First-principles data

When Y3Al5O12 (Ia-3d) is measured, the C44 is 115 GPa (garnet, single crystal, 298 K). vdW-DF3-opt2 gives yttrium aluminum garnet (Y3Al5O12) an elastic stiffness c33 of 318 GPa, an elastic stiffness c44 of 108 GPa and an elastic stiffness c66 of 108 GPa. r²SCAN+D3 predicts that CuInTe2 (space group I-42d) has an elastic stiffness c33 of 69.2 GPa, an elastic stiffness c44 of 30.3 GPa and an elastic stiffness c66 of 30.7 GPa. optB86b-vdW predicts that cubic ScF3 has an elastic stiffness c33 of 245 GPa, an elastic stiffness c44 of 18.5 GPa and an elastic stiffness c66 of 18.5 GPa. BEEF-vdW predicts that MnP-type NiSi (space group #62) has an elastic stiffness c33 of 222 GPa, an elastic stiffness c44 of 104 GPa and an elastic stiffness c66 of 123 GPa. PBE predicts that scheelite-type BaWO4 has an elastic stiffness c33 of 76.8 GPa, an elastic stiffness c44 of 24.9 GPa and an elastic stiffness c66 of 29.1 GPa. PBE0 gives orthorhombic FeSe2 an elastic stiffness c33 of 215 GPa, an elastic stiffness c44 of 75.5 GPa and an elastic stiffness c66 of 117 GPa. r²SCAN predicts that gillespite (BaFeSi4O10) has an elastic stiffness c33 of 94.3 GPa, an elastic stiffness c44 of 19.1 GPa and an elastic stiffness c66 of 46.0 GPa. Measurements on HgSe (F-43m) find a C44 of 23 GPa (single crystal). LAK predicts that zinc-blende HgSe has an elastic stiffness c33 of 52.9 GPa, an elastic stiffness c44 of 20.6 GPa and an elastic stiffness c66 of 20.6 GPa. As measured, Lu (P63/mmc) has a C33 of 80.9 GPa (single crystal), a C44 of 26.79 GPa (hcp, single crystal, 300 K) and a C66 of 28.5 GPa (hcp, single crystal, 147.4 K). LDA predicts that Lu (space group P63/mmc) has an elastic stiffness c33 of 112 GPa, an elastic stiffness c44 of 36.4 GPa and an elastic stiffness c66 of 37.9 GPa. optB88-vdW predicts that Be2C (space group #225) has an elastic stiffness c33 of 580 GPa, an elastic stiffness c44 of 204 GPa and an elastic stiffness c66 of 204 GPa. As measured, Pd (Fm-3m) has a C44 of 71.7 GPa (at room temperature, on a single crystal). LAK predicts that fcc Pd has an elastic stiffness c33 of 162 GPa, an elastic stiffness c44 of 51.7 GPa and an elastic stiffness c66 of 51.7 GPa. In experiments on Y3Ga5O12 (Ia-3d), the C44 is 95.5 GPa (garnet). HSEsol predicts that yttrium gallium garnet (Y3Ga5O12) has an elastic stiffness c33 of 304 GPa, an elastic stiffness c44 of 97.9 GPa and an elastic stiffness c66 of 97.9 GPa. In the lab, Ag (Fm-3m) shows a C44 of 46.1 GPa. rev-vdW-DF2 gives fcc Ag an elastic stiffness c33 of 125 GPa, an elastic stiffness c44 of 46.2 GPa and an elastic stiffness c66 of 46.2 GPa. r²SCAN0 predicts that ZrSiS (space group #129) has an elastic stiffness c33 of 243 GPa, an elastic stiffness c44 of 98.0 GPa and an elastic stiffness c66 of 129 GPa. r²SCAN+D3 predicts that monoclinic As2Te3 has an elastic stiffness c33 of 42.5 GPa, an elastic stiffness c44 of 35.7 GPa and an elastic stiffness c66 of 10.7 GPa. MS2 gives buetschliite (K2Ca(CO3)2) an elastic stiffness c33 of 51.6 GPa, an elastic stiffness c44 of 14.2 GPa and an elastic stiffness c66 of 43.4 GPa. Experimentally, ZnAl2O4 (Fd-3m) has a C44 of 139 GPa (spinel, single crystal, 298 K, Brillouin scattering). optB86b-vdW gives gahnite (ZnAl2O4) an elastic stiffness c33 of 285 GPa, an elastic stiffness c44 of 140 GPa and an elastic stiffness c66 of 140 GPa. HSEsol gives bismuthinite (Bi2S3) (space group Pnma) an elastic stiffness c33 of 67.0 GPa, an elastic stiffness c44 of 33.8 GPa and an elastic stiffness c66 of 7.5 GPa. Experiment gives TiN (Fm-3m) a C44 of 163 GPa (cubic). RPBE predicts that osbornite (TiN) has an elastic stiffness c33 of 543 GPa, an elastic stiffness c44 of 160 GPa and an elastic stiffness c66 of 160 GPa. vdW-DF2 gives L12 ZrRh3 (space group Pm-3m) an elastic stiffness c33 of 256 GPa, an elastic stiffness c44 of 109 GPa and an elastic stiffness c66 of 109 GPa. In the lab, NaClO3 (P213) shows a C44 of 11.8 GPa (cubic, single crystal). r²SCANh predicts that cubic NaClO3 has an elastic stiffness c33 of 59.6 GPa, an elastic stiffness c44 of 13.2 GPa and an elastic stiffness c66 of 13.2 GPa. optB88-vdW predicts that Bi2Ga4O9 (space group #55) has an elastic stiffness c33 of 199 GPa, an elastic stiffness c44 of 60.7 GPa and an elastic stiffness c66 of 69.1 GPa. In the lab, LiNbO3 (R3c) shows a C33 of 251.7 GPa (trigonal, single crystal, 293 K, ultrasonic), a C44 of 60 GPa (single crystal) and a C66 of 75 GPa (single crystal, from (c11-c12)/2). vdW-DF-cx predicts that ferroelectric LiNbO3 has an elastic stiffness c33 of 232 GPa, an elastic stiffness c44 of 60.9 GPa and an elastic stiffness c66 of 70.6 GPa. rVV10 gives TbB4 (space group #127) an elastic stiffness c33 of 425 GPa, an elastic stiffness c44 of 112 GPa and an elastic stiffness c66 of 132 GPa. revTPSS gives B2 TmCd an elastic stiffness c33 of 88.8 GPa, an elastic stiffness c44 of 53.6 GPa and an elastic stiffness c66 of 53.6 GPa. Experiment gives EuF2 (Fm-3m) a C44 of 31.7 GPa (fluorite, single crystal, 77 K, ultrasonic). PBE0 gives cubic EuF2 an elastic stiffness c33 of 119 GPa, an elastic stiffness c44 of 29.7 GPa and an elastic stiffness c66 of 29.7 GPa. BEEF-vdW gives V2GeC (space group P63/mmc) an elastic stiffness c33 of 279 GPa, an elastic stiffness c44 of 142 GPa and an elastic stiffness c66 of 84.7 GPa. B3LYP predicts that CeOs4P12 (space group #204) has an elastic stiffness c33 of 336 GPa, an elastic stiffness c44 of 123 GPa and an elastic stiffness c66 of 123 GPa. revPBE+D3 gives strontianite (SrCO3) (space group #62) an elastic stiffness c33 of 97.7 GPa, an elastic stiffness c44 of 34.4 GPa and an elastic stiffness c66 of 24.4 GPa. In the lab, Pb5Ge3O11 (P3) shows a C33 of 93 GPa (298 K, ultrasonic pulse superposition), a C44 of 22.4 GPa (298 K, ultrasonic pulse superposition) and a C66 of 21.3 GPa (298 K, ultrasonic pulse superposition). vdW-DF3-opt2 predicts that Pb5Ge3O11 (space group #143) has an elastic stiffness c33 of 91.2 GPa, an elastic stiffness c44 of 19.9 GPa and an elastic stiffness c66 of 21.1 GPa. Experiment gives ZrSiO4 (I41/amd) a C33 of 490.8 GPa (single crystal, 295 K, adiabatic), a C44 of 113.6 GPa (zircon, single crystal, set iii of three) and a C66 of 48.5 GPa (zircon). revPBE+D3 gives zircon-type ZrSiO4 an elastic stiffness c33 of 440 GPa, an elastic stiffness c44 of 103 GPa and an elastic stiffness c66 of 46.0 GPa. Experiment gives PbTe (Fm-3m) a C44 of 13.43 GPa (single crystal, 303.2 K). r²SCAN gives rock-salt PbTe an elastic stiffness c33 of 114 GPa, an elastic stiffness c44 of 15.4 GPa and an elastic stiffness c66 of 15.4 GPa.